Calculated properties

Within WC, rhombohedral SrAg4AsBi [No. 160] is found to have a calculated energy gap of 0.0 eV. Na5NiSO2 [P4/mmm] (+2% biaxial strain in the (100) plane, other dimensions held) was studied in PBEsol, where its D(E) averaged from about 0.2 eV below to about 0.2 eV above E_F equals 0.612 states/eV per atom, its spin polarization ratio near the Fermi energy equals -100 %, its largest on-site spin moment equals 0.786 μ_B, its energy relative to the unstrained structure equals 4.536 meV atom⁻¹ and its mean biaxial stress (tension positive) equals 1.967 GPa. cubic CsGeI3 [Pm-3m] was studied in PBEsol, where its density ρ equals 4.807 g cm⁻³, its avg. NN distance r_NN equals 3.179 Å, its unit-cell parameter a equals 5.872 Å and its mean Ge-site bond distance (CN = 6) equals 2.936 Å. When it is measured, a = 6.05 Å (cubic perovskite, 573 K). hexagonal MoP (molybdenum phosphide) [No. 187] (-1% (0001) biaxial strain) was studied in WC, where its atomic volume equals 14 Å³ per atom. In the lab, unstrained MoP (P-6m2) shows a volume of 14.35 Å³/atom (diffraction).